First-principles data

## Ti5MoC6 [C2/m]
WC results
electronic density of states near the Fermi level (within about 0.4 eV): 0.289 states/eV per atom

## CeGaO3 [Pnma], (100) surface, 5.5 Å film
PBEsol results
magnetization M: 0.2 μ_B/atom

## InGaAl3P5 [R3m]
LDA results
calculated band gap: 1.0 eV

## BiAs2SbSe2Te4 [Pm]
LAK results
remark: doubtful: it includes the strain energy of another functional's geometry
mixing energy relative to Bi3SbSe2Te4 and As3SbSe2Te4 in the R3m structure: 13.48 meV atom⁻¹

## Cs2ScTlI6 (cesium scandium thallium iodide) [R-3], Br_I center, 1 out of 18
r2SCAN results
unit cell dimension a: 8.827 Å
c-axis length: 20.75 Å
average distance from the dopant site to its nearest neighbor: 2.622 Å
relative change in volume per atom: -1.366 %

## TaCo intermetallic [Cmcm], (010) surface plane, 12.4 Å thick
HSE06 results
calculated band gap: 0.0 eV

## titanium monoaluminide (TiAl) [I41/amd], (001) surface plane, 6.6 Å thick
PBEsol results
vacuum work function: 4.2 eV

## HgZn3STe3 [P3m1], (11-20) surface plane, 4.2 Å thick
HSE06 results
VBM depth below vacuum: 6.1 eV

## Sr2ZnTeO6 [C2/m], Ag_Zn center, 1 out of 4
r2SCAN results
calculated max. energy gap near EF: 1.091 eV
calculated energy gap between occupied and unoccupied states: 0.534 eV
lab value: undoped Sr2ZnTeO6 (C2/m): band gap 4.14 eV (powder, 298 K, diffuse reflectance)

## In7PAs4Sb2 [R3m], neutral Vac_In center (site 1 of 7), 42-atom supercell
HSE06 results
calculated energy gap between occupied and unoccupied states: 0.000 eV

## ZrNb3C2N2 [P4/mmm], Ti_Zr center, 1 out of 4
r2SCAN results
electronic density of states near the Fermi level (within about 0.4 eV): 0.384 states/eV per atom

## CoNi2Al2 [R-3m]
r²SCAN+rVV10 results
electronic density of states near the Fermi level (within about 0.2 eV): 0.566 states/eV per atom
spin polarization P close to the Fermi level: 3.64 %
maximum local spin moment: 1.382 Bohr magnetons

## Ga8Sb7P [P3m1]
BEEF-vdW results
enthalpy of formation: -0.2 eV per atom

## Fe9PtPd2 intermetallic [P-3m1], (0001) surface plane, 12.7 Å thick
PBEsol results
γ_surf: 2.2 J m-2

## Yb2Co3NiSi4 [C222]
MACE-MPA-0 (machine-learned potential) results
cell volume per atom: 15 A^3/atom

## CoPd2 intermetallic [C2/m]
r2SCAN results
magnetization M: 0.9 μ_B/atom

## Mg3La2Pd2 intermetallic, (100) thin film, ~14 Å thick, indexed on the ordered crystal's axes
r2SCAN results
electronic density of states near the Fermi level (within about 0.2 eV): 0.676 states/eV per atom

## Co2NiB (cobalt nickel boride) [I-4], (110) surface plane, 11.8 Å thick
PBEsol results
remark: doubtful: the cells may differ in a second way, such as a distortion that only some of them made, so their differences needn't come from the stated change
magnetization M: 0.6 μ_B/atom

## YScTe4 [C2/c]
optPBE-vdW results
remark: doubtful: it includes the strain energy of another functional's geometry
mixing energy relative to ScTe2 and YTe2 in the Immm structure: 12.81 meV atom⁻¹

## GaAl5As3Sb3 [Cm]
r2SCAN results
unit cell dimension a: 21.79 Å
unit-cell edge length b: 4.191 Å
c-axis length: 7.254 Å

## Rh5CuAl4 intermetallic [P4/mmm], neutral Cu_Rh center (next to 4 Al and 4 Cu), pure-element reservoirs, 40-atom supercell
PBEsol results
E_form: 0.5 eV

## Mn2Fe5 intermetallic [P-1], (100) surface plane, 8.7 Å thick
HSE06 results
remark: doubtful: it includes the strain energy of another functional's geometry
γ_surf: 1.9 J m-2

## Ta4WTiC6 [P3m1], Zr substituting for Ta (site 2 of 4), 1 in 16
PET-OMAD-S (machine-learned potential) results
energy of substitution: -0.7 eV

## Ge3SeTe2 [P3m1]
LAK results
remark: doubtful: it includes the strain energy of another functional's geometry
enthalpy of formation: 0.0 eV per atom